Computed values

Ba<sub>2</sub>PbTi<sub>3</sub>O<sub>9</sub> in Cmm2, #35 was studied in MACE-MPA-0 (machine-learned potential), where its enthalpy of formation equals -3.0 eV/atom.
Within PBEsol, AlBiFe2O6 in R3 (-1.5% uniaxial strain along [0001]) is found to have a harmonic mean of the directional hole effective masses of 1.574 m0, a highest spin magnetic moment among all atomic sites of 3.631 μB, a strain energy of 1.237 meV/atom and an applied uniaxial stress (σ > 0 for tension) of -2.399 GPa.
HfZrCrN3 in P3m1 was studied in PBEsol, where its D(E) averaged from about 0.4 eV below to about 0.4 eV above E<sub>F</sub> equals 0.305 states/eV per atom and its highest spin magnetic moment among all atomic sites equals 1.719 μB.
Within PBEsol, YScAlN<sub>3</sub> in P3m1, #156 (remark: doubtful: the gap is so narrow that the bands may be inverted) is found to have a harmonic mean of the directional hole effective masses of 0.423 m0.
Within PBE, Zr<sub>2</sub>Co<sub>12</sub>As<sub>7</sub> in P-6, #174 is found to have a total magnetic moment per atom of 0.3 μB per atom.
CdHgZnTe<sub>3</sub> in Imm2, #44 was studied in PBEsol, where its θ<sub>D</sub> from the mean sound velocity equals 166.5 K.
HfZrSi<sub>2</sub>O<sub>8</sub> in I-4m2, #119 (at 12 GPa) was studied in PBEsol, where its calculated energy band gap equals 5.0 eV.
AgCu2Al in R-3m (at 16 GPa) was studied in EAM (force field), where its volume per atom equals 13 Å³ per atom.
InAl<sub>2</sub>P<sub>3</sub> in Imm2, #44 was studied in PET-OMAD-S (machine-learned potential), where its bulk modulus B<sub>0</sub> equals 76 GPa.
KMoS<sub>2</sub> in P-1, #2 (-1% uniaxial strain along [100]) was studied in HSE03, where its calculated smallest direct gap equals 1.322 eV.
Within PBEsol, MgZr<sub>2</sub>N<sub>3</sub>Cl in P4/mmm, #123 is found to have a C<sub>44</sub> of 28.29 GPa and a Poisson's ratio (Voigt–Reuss–Hill average) of 0.303.
Within r2SCAN, Ge<sub>2</sub>SSe<sub>3</sub> in C2, #5 (-2.4% biaxial strain in the (001) plane) is found to have an electron effective mass m* of 0.73 m0.
TaSbO5 in I4mm (at 4.5 GPa) was studied in PBE, where its relative change in volume ΔV/V<sub>0</sub> equals -3.680 %.
Within MACE-MPA-0 (machine-learned potential), EuCdZnP<sub>2</sub> in P3m1, #156 is found to have a volume per atom of 22 Å³ per atom.
Within PET-OMat-S (machine-learned potential), hcp rhenium in P6<sub>3</sub>/mmc, #194 (-1.6% uniaxial strain along [1-100]) is found to have a volume per atom of 15 Å³ per atom. Experiment gives unstrained Re (P63/mmc) a volume of 14.71 Å³/atom (diffraction).
Within LDA, tin monoxide (SnO) in Cmc2<sub>1</sub>, #36 (remark: doubtful: it includes the strain energy of another functional's geometry) is found to have an enthalpy of formation of -1.4 eV/atom. Measurements on SnO (P4/nmm) find a formation enthalpy of -68.4 kcal/mol (single crystal, 298 K).
Within WC, shandite Co<sub>3</sub>Sn<sub>2</sub>S<sub>2</sub> (spins ferromagnetic) is found to have a D(E) averaged from about 0.4 eV below to about 0.4 eV above E<sub>F</sub> of 0.530 states/eV per atom, a spin polarisation near the Fermi level of 18.21 % and a highest spin magnetic moment among all atomic sites of 0.296 μB. In experiments on Co3Sn2S2 (rhombohedral shandite, R-3m), the ordered moment is 0.3 μB (for Co, earlier transport measurements as cited).
TaReS<sub>2</sub>Se<sub>2</sub> in P-6m2, #187 was studied in PBE+D3(BJ), where its volume per atom equals 19 Å³ per atom.
Within PBE, AlF3 in Pm-3m (+1.5% uniaxial strain along [001]) is found to have a calculated smallest direct gap of 8.313 eV. When unstrained AlF3 (R-3c) is measured, the band gap is 11.0 eV (approximate value).
α-bismuth ferrite (at 7.5 GPa) was studied in PBE, where its relative change in volume ΔV/V<sub>0</sub> equals -6.409 %.
wurtzite aluminum nitride in P6<sub>3</sub>mc, #186 (+1% uniaxial strain along [1-100]) was studied in GW (G0W0 from PBE), where its calculated energy band gap equals 5.6 eV. Measurements on unstrained AlN (P63mc) find a band gap of 6.28 eV.
Within GW (G0W0 from PBE), WMoS4 in P-6m2 (at 4 GPa) is found to have a calculated energy band gap of 1.0 eV. In the lab, WMoS4 (alloy, P63/mmc) at ambient pressure shows a band gap of 1.4 eV (photoluminescence at ambient conditions).
MoSSe in P-6m2 was studied in r²SCAN+rVV10 (remark: doubtful: it includes the strain energy of another functional's geometry), where its enthalpy of formation equals -0.9 eV/atom.
Within PBEsol, TaP in I41md is found to have a G<sub>VRH</sub> of 124.2 GPa, a Young's modulus (Voigt–Reuss–Hill average) of 313.5 GPa, a C<sub>11</sub> of 373.5 GPa, a C<sub>12</sub> of 181.3 GPa, a C<sub>13</sub> of 145.5 GPa and a C<sub>33</sub> of 306.1 GPa.